Relaxed structures from a DFT study of Ir on Be's site in BeO (P63mc)

They can include metastable forms and reference structures, such as a clean host or a free molecule. Learned potentials proposed many of the starting structures, and made any amorphous part.

A periodic cell (Be51IrO52, net moment 3 μB), relaxed in DD-RSH-CAM:
104
Lattice="6.7271 6.991 0 -2.6908 9.3213 0 4.0363 2.3303 8.741" pbc="T T T"
Ir 0.005 1.546 0.008
Be 2.69 6.217 0
Be 2.724 10.871 0.003
Be 1.331 13.168 0.003
Be 4.019 13.225 0.003
O 1.341 3.877 1.659
O 4.03 3.866 1.659
O 0 6.206 1.653
O 2.693 6.21 1.658
O 5.37 6.211 1.659
O -1.342 8.543 1.654
O 1.343 8.537 1.653
O 4.038 8.535 1.655
O 0.001 10.857 1.659
O 2.704 10.869 1.657
O 5.391 10.875 1.656
O 4.03 13.209 1.657
O 6.726 8.538 2.034
Be 2.686 3.093 2.192
Be 1.345 5.437 2.188
Be 4.029 5.421 2.193
Be 0.003 7.758 2.189
Be 2.686 7.762 2.189
Be 1.356 10.086 2.186
Be 4.047 10.09 2.188
Be 2.69 12.422 2.189
Be 5.381 12.431 2.188
Be 4.034 14.761 2.186
Be 5.35 7.746 2.281
Be -1.318 10.072 2.28
Be 6.726 10.126 2.281
O 2.688 3.096 3.848
O 1.346 5.438 3.828
O 4.033 5.421 3.846
O 0.002 7.756 3.837
O 2.685 7.766 3.834
O 1.353 10.086 3.827
O 4.044 10.087 3.836
O 2.69 12.421 3.842
O 5.382 12.428 3.832
O 4.039 14.758 3.83
O 5.348 7.744 3.901
O 8.104 7.736 3.901
O 6.724 10.132 3.902
Be 1.342 3.896 4.382
Be 4.034 3.872 4.378
Be 2.682 6.217 4.358
Be 5.385 6.201 4.381
Be 1.342 8.537 4.367
Be 4.024 8.536 4.393
Be 6.729 8.54 4.38
Be 0.013 10.854 4.381
Be 2.695 10.855 4.355
Be 5.373 10.882 4.392
Be 4.045 13.206 4.355
Be 6.73 13.2 4.367
Be 5.389 15.515 4.392
O 2.674 6.231 5.989
O 5.407 6.215 6.004
O 1.336 8.543 6.016
O 4.032 8.534 6.032
O 6.733 8.544 6.031
O 9.417 8.514 6.003
O 2.693 10.839 5.988
O 5.367 10.876 6.032
O 8.055 10.888 6.005
O 4.065 13.204 5.987
O 6.736 13.202 6.016
O 5.382 15.511 6.031
O 4.037 3.876 6.068
Be 4.036 5.515 6.506
Be 1.342 10.092 6.545
Be 9.347 10.05 6.511
Be 2.766 12.377 6.498
Be 8.079 12.43 6.545
Be 4.038 14.741 6.549
Be 8.065 7.74 6.556
Be 2.677 7.78 6.556
Be 5.392 7.771 6.556
Be 4.038 10.079 6.559
Be 6.712 10.098 6.556
Be 5.403 12.426 6.555
Be 6.729 14.75 6.559
O 4.035 5.797 8.085
O 9.101 9.908 8.089
O 3.01 12.237 8.079
O 6.715 5.404 8.206
O 8.034 7.693 8.21
O 2.652 7.828 8.208
O 5.413 7.807 8.209
O 4.06 10.042 8.207
O 6.672 10.096 8.207
O 5.46 12.422 8.209
O 8.1 12.424 8.203
O 6.729 14.751 8.213
O 8.061 17.104 8.204
Be 5.407 6.287 8.733
Be 4.045 8.535 8.74
Be 9.346 8.474 8.734
Be 2.747 10.806 8.731
Be 5.375 10.861 8.74
Be 7.991 10.852 8.732
Be 4.126 13.168 8.734
Be 9.399 13.292 8.733

A periodic cell (Be51IrO52, charge -1, net moment 2 μB), relaxed in DD-RSH-CAM with forces of up to 0.25 eV/Å left:
104
Lattice="6.7271 6.991 0 -2.6908 9.3213 0 4.0363 2.3303 8.741" pbc="T T T"
Ir 0.018 1.542 0.288
O 4.029 3.866 1.649
O 0 6.207 1.65
O 1.342 8.536 1.65
O 1.34 3.886 1.666
O 2.692 6.211 1.652
O 5.366 6.208 1.665
O -1.337 8.539 1.663
O 4.028 8.533 1.665
O 0.007 10.854 1.665
O 2.705 10.867 1.651
O 5.387 10.884 1.666
O 4.03 13.211 1.65
Be 2.682 3.091 2.185
Be 1.348 5.436 2.179
Be 4.03 5.421 2.181
Be 0.001 7.756 2.181
Be 2.684 7.765 2.182
Be 1.356 10.088 2.178
Be 4.05 10.089 2.187
Be 2.69 12.422 2.177
Be 5.378 12.432 2.181
Be 4.033 14.766 2.182
Be 5.33 7.738 2.301
O 6.72 8.542 2.276
Be -1.303 10.063 2.301
Be 6.723 10.147 2.302
O 2.684 3.091 3.836
O 1.347 5.446 3.824
O 4.026 5.417 3.83
O 0.006 7.749 3.836
O 2.677 7.766 3.832
O 1.362 10.082 3.821
O 4.048 10.088 3.838
O 2.693 12.42 3.822
O 5.379 12.437 3.829
O 4.039 14.762 3.827
O 5.305 7.723 3.935
O 8.141 7.713 3.931
O 6.721 10.179 3.936
Be 6.726 8.541 4.329
Be 4.042 13.211 4.35
Be 1.346 3.906 4.39
Be 4.03 3.87 4.364
Be 2.682 6.216 4.354
Be 5.373 6.193 4.388
Be 1.342 8.534 4.367
Be 4.013 8.533 4.406
Be 0.025 10.852 4.388
Be 2.698 10.855 4.351
Be 5.371 10.895 4.404
Be 6.73 13.199 4.367
Be 5.396 15.509 4.401
O 4.039 3.875 6
O 2.67 6.228 5.976
O 5.41 6.205 5.998
O 1.337 8.536 6.014
O 4.025 8.538 6.041
O 6.733 8.544 6.021
O 2.689 10.836 5.971
O 5.362 10.881 6.04
O 8.062 10.896 6
O 4.063 13.211 5.97
O 6.731 13.201 6.014
O 5.387 15.509 6.035
O 6.74 17.836 5.998
Be 2.66 3.081 6.514
Be 4.037 5.471 6.506
Be 8.072 7.753 6.549
Be 1.346 10.092 6.541
Be 2.731 12.397 6.49
Be 8.08 12.429 6.544
Be 4.037 14.741 6.546
Be 2.681 7.766 6.561
Be 5.392 7.763 6.551
Be 4.029 10.089 6.566
Be 6.724 10.097 6.551
Be 5.387 12.429 6.56
Be 6.729 14.748 6.56
O 4.034 5.742 8.036
O 9.15 9.934 8.044
O 2.97 12.26 8.018
O 6.724 5.413 8.195
O 8.046 7.708 8.204
O 2.658 7.808 8.208
O 5.41 7.795 8.204
O 4.053 10.05 8.209
O 6.685 10.098 8.204
O 5.442 12.427 8.208
O 8.088 12.428 8.194
O 6.731 14.751 8.209
O 8.066 17.09 8.192
Be 5.374 6.234 8.709
Be 4.042 8.532 8.73
Be 6.729 8.546 8.729
Be 9.381 8.528 8.711
Be 8.054 10.849 8.711
Be 2.718 10.862 8.708
Be 5.376 10.865 8.73
Be 4.06 13.169 8.71
Be 6.754 13.197 8.736
Be 9.429 13.232 8.714
Be 5.367 15.508 8.732
Be 8.064 15.551 8.736

A periodic cell (Be51IrO52, charge -2, net moment 1 μB), relaxed in DD-RSH-CAM with forces of up to 0.15 eV/Å left:
104
Lattice="6.7271 6.991 0 -2.6908 9.3213 0 4.0363 2.3303 8.741" pbc="T T T"
Be 1.328 3.86 0.019
Be 1.338 8.544 0.001
Be -0.036 10.855 0.025
Be 2.697 10.859 0.001
Be 1.323 13.168 0.008
Be 4.018 13.226 0.009
Ir -0.017 1.895 0.555
O 5.306 6.105 1.647
O -1.287 8.453 1.643
O 1.475 4.057 1.711
O 0.014 6.218 1.663
O 2.713 6.258 1.669
O 1.348 8.542 1.668
O 4.024 8.535 1.682
O 0.045 10.837 1.699
O 2.712 10.863 1.662
O 5.343 10.988 1.656
O 1.344 13.155 1.668
O 4.019 13.221 1.665
Be 6.825 10.34 2.097
Be 2.691 3.088 2.205
Be 4.003 5.378 2.187
Be 1.389 5.519 2.213
Be 0.022 7.736 2.192
Be 2.688 7.786 2.196
Be 1.378 10.089 2.203
Be 4.07 10.098 2.188
Be 2.695 12.416 2.192
Be 5.366 12.479 2.196
Be 4.025 14.774 2.184
Be 5.25 7.584 2.277
O 6.705 7.979 2.298
Be -1.239 9.943 2.268
Be 6.723 8.459 3.833
O 4.053 10.088 3.845
O 6.74 10.114 3.757
O 2.697 12.415 3.845
O 5.382 12.433 3.848
O 4.036 14.759 3.841
O 2.695 3.077 3.857
O 1.338 5.448 3.855
O 4.01 5.393 3.851
O 0.01 7.74 3.856
O 5.23 7.691 3.937
O 2.663 7.769 3.851
O 1.387 10.081 3.852
O 5.518 17.009 3.931
Be 1.34 3.862 4.364
Be 4.024 3.855 4.397
Be 2.672 6.213 4.37
Be 5.361 6.184 4.407
Be 1.341 8.534 4.387
Be 4.002 8.531 4.423
Be 0.036 10.845 4.415
Be 2.711 10.86 4.383
Be 5.4 10.853 4.364
Be 4.037 13.202 4.381
Be 6.727 13.195 4.389
Be 5.399 15.506 4.421
O 4.027 3.87 6.033
O 2.655 6.23 5.978
O 5.405 6.197 6.005
O 1.329 8.535 6.032
O 2.694 10.851 6.014
O 5.379 10.865 6.015
O 8.047 10.877 5.987
O 4.042 13.196 6.011
O 6.716 13.196 6.031
O 5.381 15.497 6.048
O 6.743 17.829 6.021
O 4.015 8.541 6.052
O 6.73 8.536 6.118
Be 4.026 5.464 6.49
Be 8.065 12.412 6.542
Be 2.677 7.772 6.569
Be 5.415 7.774 6.567
Be 8.039 7.763 6.561
Be 1.34 10.094 6.568
Be 4.04 10.087 6.569
Be 6.726 10.055 6.562
Be 9.376 10.056 6.567
Be 2.695 12.41 6.582
Be 5.376 12.413 6.571
Be 4.028 14.739 6.571
Be 6.718 14.745 6.577
O 4.005 5.763 7.992
O 9.149 9.906 8.084
O 2.856 12.309 8.143
O 6.725 5.413 8.21
O 8.034 7.683 8.226
O 2.649 7.826 8.21
O 5.392 7.794 8.232
O 4.05 10.07 8.206
O 6.679 10.115 8.23
O 5.407 12.427 8.219
O 8.063 12.433 8.187
O 6.724 14.745 8.222
O 8.058 17.085 8.209
Be 4.047 8.542 8.735
Be 6.722 8.549 8.725
Be 9.358 8.512 8.717
Be 8.082 10.84 8.725
Be 2.704 10.864 8.73
Be 9.4 13.251 8.697

A periodic cell (Be51IrO52, charge -3), relaxed in DD-RSH-CAM with forces of up to 0.18 eV/Å left:
104
Lattice="6.7271 6.991 0 -2.6908 9.3213 0 4.0363 2.3303 8.741" pbc="T T T"
Be -1.291 8.395 0.019
Be -0.127 10.956 0.008
Be 5.279 10.99 0.021
O 2.697 6.226 1.642
O 5.381 6.227 1.649
O 1.337 8.538 1.648
O 2.696 10.875 1.648
O 1.358 3.904 1.687
O 4.056 3.893 1.658
O 0.002 6.191 1.658
O -1.343 8.504 1.677
O 4.026 8.549 1.651
O 0.027 10.868 1.686
O 5.347 10.897 1.681
O 4.029 13.219 1.657
O 6.696 8.532 1.998
Be 2.675 3.095 2.163
Be 1.353 5.43 2.173
Be 4.041 5.452 2.167
Be 0.001 7.752 2.182
Be 2.69 7.772 2.169
Be 5.375 7.773 2.22
Be -1.366 10.105 2.187
Be 1.343 10.097 2.168
Be 4.034 10.092 2.188
Be 6.722 10.081 2.193
Be 2.696 12.425 2.176
Be 5.377 12.431 2.193
Be 4.026 14.77 2.188
O 2.648 3.082 3.781
O 1.338 5.445 3.823
O 4.025 5.446 3.795
O 0.001 7.755 3.831
O 2.678 7.771 3.824
O 1.348 10.085 3.819
O 4.032 10.087 3.84
O 2.698 12.414 3.799
O 5.374 12.434 3.838
O 4.025 14.758 3.831
O 5.331 7.744 3.889
O 8.092 7.735 3.871
O 6.705 10.134 3.88
Be 3.996 3.865 4.278
Be 6.717 8.539 4.336
Be 1.327 3.891 4.362
Be 2.682 6.209 4.379
Be 5.362 6.203 4.391
Be 1.342 8.542 4.368
Be 4.02 8.531 4.396
Be -0.005 10.859 4.357
Be 2.682 10.868 4.383
Be 5.368 10.877 4.389
Be 4.022 13.206 4.377
Be 6.724 13.202 4.375
Be 5.38 15.529 4.381
O 3.925 3.829 5.794
O 2.64 6.23 5.977
O 5.41 6.212 6.002
O 1.331 8.542 6.002
O 4.024 8.522 6.027
O 6.73 8.547 6.01
O 9.41 8.514 5.979
O 2.674 10.825 5.981
O 5.351 10.871 6.027
O 8.025 10.895 5.983
O 4.055 13.214 5.989
O 6.716 13.211 6.008
O 5.395 15.531 6.002
Be 2.662 3.103 6.517
Be 8.078 7.764 6.546
Be 1.347 10.112 6.536
Be 8.081 12.437 6.539
Be 6.725 14.761 6.548
Be 2.676 7.746 6.563
Be 5.391 7.746 6.575
Be 4.005 10.085 6.574
Be 6.713 10.102 6.554
Be 5.366 12.43 6.582
Be 4.033 14.744 6.589
Be 4.145 5.322 6.654
Be 2.652 12.564 6.652
O 3.888 5.989 8.149
O 9.145 9.967 8.072
O 3.11 12.019 8.145
O 6.925 5.521 8.176
O 5.458 7.795 8.193
O 8.089 7.753 8.197
O 2.607 7.879 8.21
O 4.093 9.957 8.215
O 6.685 10.11 8.2
O 5.475 12.422 8.191
O 8.062 12.448 8.196
O 6.766 14.768 8.201
O 8.054 17.097 8.195
Ir 4.463 4.119 8.462
Be 5.401 6.064 8.739
Be 4.078 8.465 8.718
Be 6.741 8.551 8.71
Be 9.404 8.59 8.702
Be 5.364 10.879 8.711
Be 8.063 10.865 8.7
Be 6.728 13.2 8.72
Be 5.451 15.568 8.734
Be 8.048 15.584 8.732

A periodic cell (Be51IrO52, charge -4, net moment 1 μB), relaxed in DD-RSH-CAM with forces of up to 0.16 eV/Å left:
104
Lattice="6.7271 6.991 0 -2.6908 9.3213 0 4.0363 2.3303 8.741" pbc="T T T"
Ir 0.024 1.654 0.025
Be 1.339 13.164 0.005
Be 5.438 10.461 0.115
Be -0.458 11.046 0.118
O 5.375 6.224 1.623
O -1.335 8.54 1.636
O 3.989 8.559 1.65
O 1.376 3.941 1.68
O 4.043 3.884 1.668
O -0.004 6.219 1.667
O 2.699 6.234 1.665
O 1.331 8.555 1.664
O 0.022 10.901 1.699
O 2.703 10.884 1.664
O 5.353 10.906 1.693
O 4.029 13.23 1.658
Be 5.488 7.903 1.774
Be 6.748 9.927 1.783
Be -1.429 10.169 1.989
Be 2.674 3.126 2.216
Be 1.341 5.446 2.191
Be 4.045 5.466 2.18
Be -0.005 7.777 2.183
Be 2.691 7.782 2.188
Be 1.341 10.108 2.167
Be 4.052 10.095 2.214
Be 2.699 12.433 2.177
Be 5.387 12.424 2.179
Be 4.033 14.8 2.172
O 6.697 8.541 2.515
O 2.688 3.107 3.846
O 4.03 5.431 3.821
O 1.347 5.462 3.831
O 0.006 7.754 3.837
O 2.67 7.781 3.834
O 1.368 10.091 3.819
O 2.702 12.426 3.82
O 5.379 12.447 3.835
O 4.042 14.773 3.815
O 4.043 10.094 3.852
O 8.166 7.705 4.009
O 5.287 7.728 4.097
Be 6.701 8.553 4.066
O 6.722 10.187 4.107
Be 2.681 6.233 4.347
Be 2.702 10.851 4.347
Be 4.055 13.227 4.348
Be 1.314 3.895 4.406
Be 4.03 3.881 4.35
Be 5.388 6.242 4.395
Be 1.339 8.544 4.365
Be 4.042 8.528 4.433
Be -0.002 10.845 4.386
Be 5.401 10.876 4.425
Be 6.727 13.202 4.369
Be 5.396 15.547 4.402
O 4.05 3.876 5.955
O 2.666 6.244 5.952
O 5.434 6.181 6.01
O 1.328 8.539 6.006
O 2.684 10.829 5.957
O 8.092 10.923 6.028
O 4.071 13.218 5.962
O 6.735 13.209 6.008
O 6.76 17.843 6.004
O 4.013 8.556 6.077
O 5.337 10.89 6.074
O 5.397 15.498 6.051
O 6.751 8.543 6.173
Be 2.656 3.078 6.52
Be 4.043 5.498 6.474
Be 1.345 10.091 6.538
Be 2.755 12.387 6.478
Be 8.087 12.443 6.548
Be 2.691 7.782 6.616
Be 5.418 7.776 6.562
Be 8.06 7.763 6.558
Be 4.033 10.09 6.598
Be 6.724 10.081 6.553
Be 5.388 12.421 6.622
Be 4.05 14.739 6.557
Be 6.73 14.746 6.568
O 4.017 5.903 7.953
O 9.069 9.862 8.023
O 3.054 12.175 7.969
O 6.741 5.454 8.187
O 8.059 7.674 8.233
O 5.414 7.804 8.24
O 2.652 7.915 8.191
O 4.072 10.04 8.233
O 6.676 10.1 8.233
O 5.531 12.39 8.192
O 8.073 12.421 8.177
O 6.739 14.75 8.216
O 8.06 17.097 8.177
Be 5.356 6.198 8.728
Be 4.028 8.517 8.724
Be 6.726 8.55 8.717
Be 9.381 8.502 8.696
Be 2.73 10.845 8.696
Be 5.384 10.904 8.721
Be 8.051 10.852 8.697
Be 6.746 13.184 8.73
Be 8.086 15.549 8.731

A periodic cell (Be51IrO52, charge -5), relaxed in DD-RSH-CAM with forces of up to 0.21 eV/Å left:
104
Lattice="6.7271 6.991 0 -2.6908 9.3213 0 4.0363 2.3303 8.741" pbc="T T T"
Ir 0.045 1.575 0.015
Be 1.333 13.172 0.005
Be 5.488 10.365 0.116
Be -0.463 11.049 0.109
O 5.368 6.191 1.643
O 3.999 8.548 1.647
O 1.37 3.929 1.681
O 4.035 3.871 1.67
O -0.002 6.214 1.67
O 2.697 6.227 1.669
Be 5.587 7.902 1.711
O -1.329 8.508 1.651
O 1.337 8.548 1.669
O 0.024 10.887 1.685
O 2.709 10.874 1.667
O 5.363 10.891 1.686
O 4.027 13.219 1.662
Be 1.136 0.866 1.763
Be 6.759 9.874 1.757
Be 2.659 3.098 2.209
Be 1.336 5.434 2.182
Be 4.045 5.458 2.18
Be -0.01 7.778 2.185
Be 2.705 7.779 2.186
Be 1.326 10.102 2.163
Be 4.07 10.077 2.207
Be 2.697 12.425 2.171
Be 5.391 12.408 2.166
Be 4.036 14.796 2.179
O 6.723 8.543 2.575
O 2.682 3.102 3.846
O 4.026 5.43 3.824
O 1.344 5.46 3.826
O 0.004 7.751 3.846
O 2.671 7.786 3.834
O 1.361 10.089 3.82
O 2.699 12.425 3.817
O 5.379 12.445 3.833
O 4.043 14.77 3.822
O 4.042 10.093 3.85
O 5.291 7.733 4.132
O 8.146 7.707 4.133
Be 6.718 8.546 4.102
O 6.716 10.192 4.144
Be 4.022 3.883 4.342
Be 2.675 6.238 4.338
Be 2.699 10.845 4.34
Be 4.059 13.229 4.34
Be 1.31 3.896 4.408
Be 5.393 6.248 4.398
Be 1.335 8.544 4.368
Be 4.047 8.529 4.442
Be -0.014 10.839 4.4
Be 5.397 10.876 4.432
Be 6.727 13.2 4.37
Be 5.393 15.549 4.426
O 4.05 3.889 5.944
O 2.65 6.255 5.93
O 2.684 10.83 5.945
O 4.078 13.224 5.945
O 5.444 6.179 6.006
O 1.323 8.546 6.006
O 8.093 10.931 6.026
O 6.739 13.207 6.013
O 6.776 17.855 6.019
O 4.011 8.567 6.086
O 5.332 10.896 6.082
O 5.398 15.482 6.081
O 6.745 8.549 6.211
Be 2.759 12.396 6.445
Be 2.657 3.086 6.508
Be 4.038 5.528 6.46
Be 1.348 10.098 6.543
Be 2.696 7.787 6.627
Be 5.412 7.776 6.587
Be 8.066 7.768 6.562
Be 4.027 10.101 6.616
Be 6.724 10.086 6.564
Be 5.388 12.423 6.623
Be 8.095 12.445 6.551
Be 4.048 14.737 6.565
Be 6.733 14.746 6.578
O 3.981 5.982 7.892
O 3.086 12.194 7.913
O 9.059 9.882 7.994
O 6.733 5.456 8.188
O 8.07 7.684 8.244
O 2.644 7.974 8.182
O 4.068 10.068 8.24
O 6.679 10.104 8.242
O 5.552 12.39 8.189
O 8.087 12.414 8.18
O 6.741 14.749 8.222
O 8.05 17.1 8.171
O 5.412 7.818 8.252
Be 5.304 6.148 8.72
Be 4.022 8.54 8.721
Be 6.73 8.545 8.718
Be 9.422 8.553 8.717
Be 8.059 10.85 8.707
Be 2.671 10.913 8.713
Be 5.383 10.904 8.725
Be 6.764 13.182 8.736
Be 8.083 15.565 8.733

A periodic cell (Be51IrO52, net moment 1 μB), relaxed in DD-RSH-CAM with forces of up to 0.29 eV/Å left:
104
Lattice="6.7271 6.991 0 -2.6908 9.3213 0 4.0363 2.3303 8.741" pbc="T T T"
Be 1.439 3.99 0.024
Be 5.316 6.071 0.025
Be 0.026 6.212 0.003
Be 2.716 6.23 0.006
Be -1.312 8.492 0.002
Be 1.326 8.538 0.002
Be 3.955 8.494 0.011
Be 0.059 10.84 0.004
Be 2.728 10.861 0.006
Be 5.397 10.98 0.012
Be 1.339 13.139 0.009
Be 4.026 13.215 0.006
O 1.368 3.893 1.674
O 4.037 3.858 1.678
O 0.007 6.207 1.661
O 2.706 6.213 1.67
O 5.369 6.184 1.674
O -1.351 8.533 1.655
O 1.337 8.539 1.659
O 4.023 8.534 1.656
O 6.691 8.559 1.738
O 0.001 10.866 1.663
O 2.702 10.868 1.664
O 5.388 10.89 1.657
O 4.03 13.2 1.667
Be 2.692 3.092 2.195
Be 1.354 5.442 2.198
Be 4.033 5.419 2.201
Be -0.002 7.762 2.189
Be 2.684 7.765 2.195
Be 5.362 7.754 2.202
Be -1.353 10.089 2.18
Be 1.348 10.087 2.187
Be 4.045 10.092 2.184
Be 6.728 10.114 2.203
Be 2.694 12.417 2.196
Be 5.385 12.433 2.195
Be 4.035 14.751 2.191
O 1.349 5.437 3.844
O 0.001 7.759 3.839
O 2.691 7.764 3.841
O 5.373 7.758 3.846
O 8.069 7.756 3.833
O 1.347 10.085 3.831
O 4.04 10.091 3.837
O 6.727 10.105 3.849
O 5.383 12.425 3.841
O 4.04 14.75 3.835
O 2.698 3.101 3.87
O 4.035 5.415 3.873
O 2.676 12.427 3.873
Be 4.026 3.877 4.345
Be 1.335 3.887 4.376
Be 2.684 6.219 4.375
Be 5.399 6.214 4.369
Be 1.343 8.536 4.37
Be 4.037 8.538 4.378
Be 6.729 8.542 4.367
Be -0.003 10.845 4.361
Be 2.689 10.854 4.371
Be 5.377 10.873 4.377
Be 4.045 13.204 4.375
Be 6.729 13.201 4.375
Be 5.384 15.523 4.369
O 2.686 6.237 6.011
O 5.423 6.235 5.996
O 1.342 8.538 6.017
O 4.044 8.536 6.028
O 6.742 8.547 6.02
O 2.687 10.844 6.005
O 5.37 10.872 6.025
O 8.047 10.873 6.013
O 4.056 13.201 6.006
O 6.74 13.197 6.023
O 5.387 15.509 6.016
O 6.716 17.812 5.99
O 4.005 3.893 6.271
Be 9.275 9.982 6.55
Be 4.064 5.606 6.552
Be 8.06 7.718 6.566
Be 2.681 7.791 6.564
Be 5.411 7.791 6.568
Be 1.339 10.081 6.556
Be 4.038 10.078 6.568
Be 6.701 10.098 6.563
Be 2.79 12.36 6.572
Be 5.405 12.423 6.568
Be 8.086 12.425 6.561
Be 4.048 14.743 6.559
Be 6.734 14.744 6.561
O 4.136 5.912 8.138
O 9.041 9.765 8.136
O 2.991 12.242 8.138
O 6.735 5.403 8.209
O 8.028 7.639 8.218
O 2.659 7.835 8.213
O 5.454 7.85 8.216
O 4.053 10.045 8.212
O 6.665 10.111 8.211
O 5.457 12.424 8.216
O 8.119 12.417 8.206
O 6.739 14.736 8.216
O 8.058 17.074 8.206
Ir 3.876 3.975 8.449

A periodic cell (Be51IrO52, charge +1, net moment 2 μB), relaxed in HSE06 with forces of up to 0.13 eV/Å left:
104
Lattice="6.7271 6.991 0 -2.6908 9.3213 0 4.0363 2.3303 8.741" pbc="T T T"
Be 1.398 3.981 0.019
Be 5.308 6.121 0.02
Be 0.011 6.206 0
Be -1.29 8.447 0.022
Be 1.329 8.537 0
Be 3.922 8.547 0.023
Be 0.12 10.856 0.021
Be 5.335 10.987 0.023
Be 1.332 13.172 0
O 1.349 3.89 1.657
O 4.031 3.875 1.676
O 0.001 6.211 1.652
O 2.692 6.222 1.653
O 5.371 6.209 1.658
O -1.345 8.536 1.656
O 1.338 8.546 1.653
O 4.027 8.548 1.657
O 0.008 10.868 1.658
O 2.702 10.875 1.652
O 5.38 10.888 1.658
O 4.031 13.213 1.652
O 6.726 8.544 1.766
Be 2.672 3.091 2.167
Be 1.344 5.449 2.189
Be 4.025 5.453 2.167
Be 0.005 7.761 2.194
Be 2.679 7.773 2.193
Be 5.351 7.758 2.22
Be -1.323 10.075 2.22
Be 1.357 10.089 2.189
Be 4.041 10.1 2.193
Be 6.722 10.13 2.219
Be 2.711 12.416 2.161
Be 5.384 12.44 2.192
Be 4.035 14.759 2.19
O 2.691 3.106 3.844
O 1.344 5.441 3.83
O 4.033 5.43 3.844
O 0 7.766 3.837
O 2.688 7.769 3.834
O 5.373 7.763 3.847
O 8.079 7.761 3.847
O 1.348 10.094 3.83
O 4.038 10.097 3.836
O 6.726 10.108 3.846
O 2.688 12.429 3.841
O 5.381 12.432 3.834
O 4.037 14.76 3.831
Be 4.035 3.88 4.074
Be 1.33 3.901 4.368
Be 2.672 6.226 4.363
Be 5.398 6.217 4.368
Be 1.341 8.543 4.37
Be 4.031 8.543 4.375
Be 6.728 8.547 4.373
Be 0.004 10.853 4.368
Be 2.69 10.853 4.361
Be 5.375 10.881 4.374
Be 4.052 13.215 4.361
Be 6.727 13.209 4.37
Be 5.385 15.527 4.375
O 2.679 6.233 5.997
O 5.4 6.224 6.001
O 4.037 8.537 6.02
O 9.408 8.525 6.001
O 1.336 8.553 6.018
O 6.732 8.551 6.018
O 2.691 10.853 5.997
O 5.371 10.879 6.019
O 8.053 10.887 6
O 4.057 13.208 5.998
O 6.737 13.209 6.017
O 5.378 15.524 6.021
O 4.035 3.882 6.41
Be 4.036 5.567 6.528
Be 9.302 10.035 6.528
Be 1.338 10.098 6.548
Be 2.803 12.361 6.525
Be 8.077 12.436 6.548
Be 4.039 14.751 6.549
Be 8.057 7.742 6.553
Be 2.675 7.793 6.552
Be 5.394 7.785 6.552
Be 4.043 10.077 6.553
Be 6.703 10.103 6.551
Be 5.411 12.429 6.551
Be 6.727 14.758 6.554
O 3.024 12.235 8.15
O 6.713 5.41 8.211
O 4.037 5.822 8.151
O 8.032 7.697 8.211
O 2.649 7.837 8.206
O 5.418 7.814 8.204
O 9.08 9.907 8.151
O 4.057 10.043 8.204
O 6.667 10.106 8.203
O 5.462 12.428 8.206
O 8.104 12.429 8.205
O 6.725 14.759 8.213
O 8.056 17.118 8.206
Ir 4.035 3.886 8.508
Be 6.726 8.563 8.739
Be 6.762 13.208 8.74
Be 8.052 15.564 8.74

A periodic cell (Be51IrO52, charge +1, net moment 2 μB), relaxed in DD-RSH-CAM with forces of up to 0.13 eV/Å left:
104
Lattice="6.7271 6.991 0 -2.6908 9.3213 0 4.0363 2.3303 8.741" pbc="T T T"
Be 1.393 3.989 0.014
Be 5.302 6.12 0.013
Be 0.01 6.212 0
Be -1.282 8.446 0.018
Be 1.335 8.534 0.001
Be 3.919 8.54 0.019
Be 0.125 10.849 0.014
Be 5.338 10.994 0.018
O 2.702 10.874 1.649
O 4.031 13.214 1.649
O 1.347 3.89 1.653
O 4.03 3.874 1.673
O 0.001 6.21 1.654
O 2.692 6.221 1.652
O 5.372 6.21 1.652
O -1.344 8.538 1.654
O 1.339 8.545 1.654
O 4.028 8.546 1.655
O 0.008 10.868 1.652
O 5.38 10.887 1.655
O 6.726 8.545 1.778
Be 2.67 3.091 2.159
Be 1.344 5.449 2.189
Be 4.027 5.454 2.159
Be 0.004 7.761 2.194
Be 2.68 7.773 2.193
Be 5.35 7.755 2.226
Be -1.319 10.075 2.226
Be 1.357 10.09 2.188
Be 4.04 10.099 2.191
Be 6.722 10.134 2.226
Be 2.712 12.415 2.152
Be 5.382 12.44 2.191
Be 4.036 14.759 2.188
O 2.696 3.108 3.836
O 1.345 5.441 3.83
O 4.033 5.426 3.835
O 0 7.766 3.838
O 2.687 7.768 3.835
O 1.347 10.095 3.83
O 4.036 10.098 3.835
O 2.685 12.43 3.833
O 5.38 12.433 3.834
O 4.036 14.759 3.831
O 5.374 7.761 3.851
O 8.08 7.761 3.851
O 6.727 10.109 3.851
Be 4.036 3.881 4.062
Be 1.334 3.9 4.369
Be 2.674 6.224 4.363
Be 5.396 6.214 4.37
Be 1.341 8.543 4.369
Be 4.03 8.544 4.373
Be 6.728 8.547 4.376
Be 0.005 10.857 4.369
Be 2.689 10.856 4.362
Be 5.373 10.881 4.373
Be 4.05 13.214 4.362
Be 6.727 13.209 4.369
Be 5.384 15.526 4.375
O 2.679 6.235 5.998
O 5.397 6.225 6.004
O 4.036 8.538 6.019
O 9.406 8.526 6.003
O 1.335 8.555 6.017
O 6.731 8.551 6.021
O 2.694 10.856 5.999
O 5.372 10.878 6.019
O 8.053 10.884 6.003
O 4.057 13.204 6
O 6.739 13.209 6.017
O 5.377 15.521 6.022
O 4.035 3.884 6.455
Be 4.035 5.574 6.535
Be 9.299 10.032 6.536
Be 1.339 10.1 6.548
Be 2.807 12.359 6.533
Be 5.414 12.428 6.55
Be 8.078 12.436 6.548
Be 4.037 14.749 6.549
Be 8.055 7.739 6.552
Be 2.674 7.797 6.551
Be 5.394 7.788 6.55
Be 4.044 10.076 6.55
Be 6.701 10.103 6.551
Be 6.728 14.758 6.554
O 6.71 5.409 8.212
O 4.036 5.82 8.153
O 8.029 7.696 8.211
O 2.65 7.839 8.205
O 5.414 7.817 8.204
O 9.081 9.907 8.153
O 4.061 10.045 8.203
O 6.667 10.103 8.204
O 3.024 12.234 8.152
O 5.464 12.425 8.205
O 8.106 12.427 8.207
O 6.725 14.759 8.213
O 8.057 17.12 8.207
Ir 4.035 3.885 8.526
Be 6.72 8.56 8.737
Be 6.762 13.206 8.735
Be 5.367 15.502 8.736
Be 8.053 15.565 8.735
